DFT results

- CaLi2GeO4 [I-42m], (001) in-plane biaxial strain of -1.5%: HSE06@PBE theoretical bandgap energy 6.2 eV
- ordered Ge2.5Sn0.5N4 [R-3m]: DFT-PBE conduction-band effective mass 0.17 m_e
- ordered ZnSe0.5Te0.5 [R3m]: DFT-PBEsol (remark: without LO-TO splitting) top zone-centre optical mode 212 cm-1
- 1T-WS2 [P-3m1], at 1 GPa: SevenNet-l3i5 (machine-learned potential) (remark: doubtful: it includes the strain energy of another functional's geometry) H − H(2H, trigonal prismatic) 236.4 meV atom⁻¹
- ordered Sn0.75Ge0.25O [Cm]: rev-vdW-DF2 V/N 17 Å³ per atom
- 2H-CuInO2 [P6_3/mmc], at a pressure of 3 GPa: DFT-PBE (remark: doubtful) harmonic average of the effective mass of holes over crystal directions 2.887 m_e
- L12 Pt3Mn: DFT-PBE V/N 15 Å³ per atom; vs experiment: volume = 14.80 Å³/atom (diffraction)
- ordered Ba0.5Sr0.5RuO3 [Amm2], ε_[100] = +1.6%, uniaxial: DFT-PBEsol V/N 13 Å³ per atom
- ordered Sn0.8Ge0.2Se0.2Te0.8 [R3m], (0001) in-plane biaxial strain of +2.4%: DFT-PBEsol E_strained − E_unstrained 7.252 meV atom⁻¹, direction-averaged in-plane stress σip (positive for tension) 1.662 GPa
- CsCl-type CoSi [Pm-3m]: DFT-PBE net spin moment 0.3 Bohr magnetons per atom
- Ge8Se3Te5 [Cm]: DFT (r2SCAN) V/N 26 Å³ per atom
- SnO, sheet, +2% biaxial strain in its plane: DFT-PBEsol E_strained − E_unstrained 5.904 meV atom⁻¹, average in-plane stress σ2D (+ tensile, − compressive) 1.411 N/m
- ordered InP0.75As0.25 [Cm]: PBE+D3(BJ) conduction-band effective mass 0.03 m_e
- PtMnK4F12 [R-3m]: DFT (r2SCAN) conduction-band effective mass 4.44 m_e
- GeSi6C7 [R3m], +1% uniaxial strain along [11-20]: mBJ theoretical bandgap energy 2.5 eV
- AlZr2N MAX phase: DFT-PBEsol formation energy -1.2 eV atom⁻¹
- ordered Hf0.25Ti0.75O2 [Cmmm], (100) in-plane biaxial strain of +3%, no out-of-plane cell relaxation: optB88-vdW (remark: doubtful) conduction-band effective mass 1.14 m_e
- TaNb5N6 [P-6m2]: SevenNet-0 (machine-learned potential) V/N 11 Å³ per atom
- Hf3GeO8 [Cmmm], at a pressure of 12 GPa: HSE06@PBE theoretical smallest valence-to-conduction band gap at the same k-point 3.026 eV
- MgSiN2 [P3m1], with the lattice vectors of MgGeN2: mBJ (remark: doubtful) harmonic average of the effective mass of holes over crystal directions 1.208 m_e
- rutile TiO2 [P42/mnm], -2% uniaxial strain along [100]: DFT-PBEsol static relative permittivity 363; vs experiment: unstrained TiO2 (rutile, P42/mnm): static permittivity = 114 (pigment)
- GaTlY2O6 [R3]: MACE-MPA-0 (machine-learned potential) formation energy -2.5 eV atom⁻¹
- Ge [I4/mmm]: GFN1-xTB (tight binding) G_VRH 27.23 GPa, Young's modulus E in the Hill approximation 71.81 GPa, elastic stiffness constant C11 95.83 GPa, elastic stiffness constant C12 50.46 GPa, elastic stiffness constant C13 46.50 GPa, elastic stiffness constant C33 117.6 GPa; vs experiment: Ge (Fd-3m): shear modulus = 52 GPa (300 K), Young's modulus = 131.6 GPa (isotropic aggregate from single-crystal data)
- Na6CS [P-6m2]: DFT-PBE theoretical bandgap energy 0.0 eV